Calculated properties

1. GaInP₂ (space group P4̄m2, no. 115), constrained to the InGaAs₂ lattice: PET-OMAD-S (machine-learned potential) (remark: without LO-TO splitting) highest-frequency Γ mode without LO–TO splitting 286 1/cm; vs lab value: unstrained GaInP2 (alloy, F-43m): highest zone-centre phonon 372 cm⁻¹ (infrared transmission)
2. SnGeO₄ (space group Cmmm, no. 65), uniaxial [100] strain of +1.5%, laterally clamped: PBE (remark: without LO-TO splitting) highest-frequency Γ mode without LO–TO splitting 730 1/cm
3. Al₂Au₂Se₃Te (space group C2, no. 5): PET-MAD-S 1.6+D3(BJ) (machine-learned potential) (remark: without LO-TO splitting) highest-frequency Γ mode without LO–TO splitting 368 1/cm
4. RbCl (rubidium chloride) (space group P6₃/mmc, no. 194): PET-MAD-S 1.6 (machine-learned potential) (remark: without LO-TO splitting) highest-frequency Γ mode without LO–TO splitting 135 1/cm; vs lab value: RbCl (Fm-3m): highest zone-centre phonon 118 cm⁻¹ (film, far-infrared transmission)
5. Sc₂O₂S (scandium oxysulphide) (space group I4/mmm, no. 139): PBE (remark: without LO-TO splitting) highest-frequency Γ mode without LO–TO splitting 611 1/cm
6. zincblende cadmium monoxide: PBEsol (remark: without LO-TO splitting) highest-frequency Γ mode without LO–TO splitting 336 1/cm; vs lab value: CdO (rocksalt, Fm-3m): highest zone-centre phonon 262 cm⁻¹ (infrared measurements)
7. Ga₂MgSb₂ (space group R3̄m, no. 166): PBE (remark: without LO-TO splitting) highest-frequency Γ mode without LO–TO splitting 232 1/cm
8. ScInO₃ (space group R3m, no. 160): SevenNet-0+D3(BJ) (machine-learned potential) (remark: without LO-TO splitting) highest-frequency Γ mode without LO–TO splitting 578 1/cm
9. zincblende aluminum monophosphide (space group F4̄3m, no. 216), +2.4% biaxial strain in (110), no Poisson relaxation: PBE (remark: without LO-TO splitting) highest-frequency Γ mode without LO–TO splitting 408 1/cm; vs lab value: unstrained AlP (zincblende, F-43m): zone-centre TO phonon 54.5 meV
10. ZrO2 (space group P42/nmc), at 2.5 GPa: PBE (remark: without LO-TO splitting) highest-frequency Γ mode without LO–TO splitting 635 1/cm; vs lab value: ZrO2 (tetragonal, P42/nmc) at ambient pressure: highest zone-centre phonon 648 cm⁻¹ (powder, Raman spectroscopy)
11. MgKAs (space group P4/nmm, no. 129), (100) plane strained biaxially by -1.5%: PET-OMAD-S (machine-learned potential) (remark: without LO-TO splitting) highest-frequency Γ mode without LO–TO splitting 296 1/cm
12. Cu6Hg3As4S12 (space group R3), +1.5% uniaxial strain along [0001]: PBEsol (remark: without LO-TO splitting) highest-frequency Γ mode without LO–TO splitting 366 1/cm
13. LaLuIn2O6 (space group R32): r2SCAN (remark: without LO-TO splitting) highest-frequency Γ mode without LO–TO splitting 652 1/cm
14. α-PbO2-type germanium oxide: PBE (remark: without LO-TO splitting) highest-frequency Γ mode without LO–TO splitting 753 1/cm; vs lab value: GeO2 (rutile-type, P42/mnm): highest zone-centre phonon 873 cm⁻¹ (300 K, micro-Raman spectroscopy)
15. GaInAs₂ (space group P3m1, no. 156), (101̄0) plane strained biaxially by -3%: PET-OMat-S (machine-learned potential) (remark: without LO-TO splitting) highest-frequency Γ mode without LO–TO splitting 246 1/cm
16. Ga₇AlPAs₇ (space group Cm, no. 8): MACE-MPA-0 (machine-learned potential) (remark: without LO-TO splitting) highest-frequency Γ mode without LO–TO splitting 335 1/cm
17. zincblende mercury(II) selenide, under 2 GPa: PBEsol (remark: without LO-TO splitting) highest-frequency Γ mode without LO–TO splitting 136 1/cm; vs lab value: HgSe (F-43m) at ambient pressure: highest zone-centre phonon 133 cm⁻¹ (90 K, Raman scattering)
18. Ni₂Co₅Fe₇ (space group P2/m, no. 10): EAM (force field) (remark: without LO-TO splitting) highest-frequency Γ mode without LO–TO splitting 305 1/cm
19. cubic potassium chlorostannate (space group Fm3̄m, no. 225), (001) plane strained biaxially by +2.25%: PBE (remark: without LO-TO splitting) highest-frequency Γ mode without LO–TO splitting 296 1/cm; vs lab value: unstrained K2SnCl6 (Fm-3m): highest zone-centre phonon 322 cm⁻¹ (powder, Raman spectroscopy)
20. MoWS₄, 2D sheet, uniaxial strain εyy = +1.5%, y in-plane and ⊥ shortest lattice vector: PET-OMat-S (machine-learned potential) (remark: without LO-TO splitting) highest-frequency Γ mode without LO–TO splitting 445 1/cm
21. W2ReO9 (space group Cmmm): LDA (remark: without LO-TO splitting) highest-frequency Γ mode without LO–TO splitting 1007 1/cm
22. Ga2AlNAs2 (space group I-4m2): PBEsol (remark: without LO-TO splitting) highest-frequency Γ mode without LO–TO splitting 456 1/cm
23. TiSiO₄ (titanium orthosilicate) (space group Cmmm, no. 65), (001) plane strained biaxially by +1.5%: PET-MAD-S 1.6 (machine-learned potential) (remark: without LO-TO splitting) highest-frequency Γ mode without LO–TO splitting 838 1/cm
24. MgB2ZrO6 (space group R-3): MACE-MPA-0 (machine-learned potential) (remark: without LO-TO splitting) highest-frequency Γ mode without LO–TO splitting 1180 1/cm
25. trigonal elemental selenium: r2SCAN (remark: without LO-TO splitting) highest-frequency Γ mode without LO–TO splitting 245 1/cm; vs lab value: highest zone-centre phonon 237 cm⁻¹ (trigonal, A1 mode, Raman scattering)
26. Sc₂BN₃ (space group P3̄m1, no. 164): SevenNet-l3i5 (machine-learned potential) (remark: without LO-TO splitting) highest-frequency Γ mode without LO–TO splitting 708 1/cm
27. PtPdGe2 (space group P21/m): PET-OMat-S (machine-learned potential) (remark: without LO-TO splitting) highest-frequency Γ mode without LO–TO splitting 232 1/cm
28. HgMg3S2Se2 (space group P3m1): MACE-MPA-0 (machine-learned potential) (remark: without LO-TO splitting) highest-frequency Γ mode without LO–TO splitting 352 1/cm
29. vacancy-ordered double perovskite cesium titanium(IV) chloride, under 1.5 GPa: PET-OMat-S+D3(BJ) (machine-learned potential) (remark: without LO-TO splitting) highest-frequency Γ mode without LO–TO splitting 324 1/cm
30. Sn₂Mo (space group P6₄22, no. 181): MACE-MPA-0 (machine-learned potential) (remark: without LO-TO splitting) highest-frequency Γ mode without LO–TO splitting 154 1/cm
31. Nb₂Ta₈Ge₅ (space group C2/m, no. 12): SevenNet-0 (machine-learned potential) (remark: without LO-TO splitting) highest-frequency Γ mode without LO–TO splitting 256 1/cm
32. RuAl (space group P-6m2): PBE (remark: without LO-TO splitting) highest-frequency Γ mode without LO–TO splitting 379 1/cm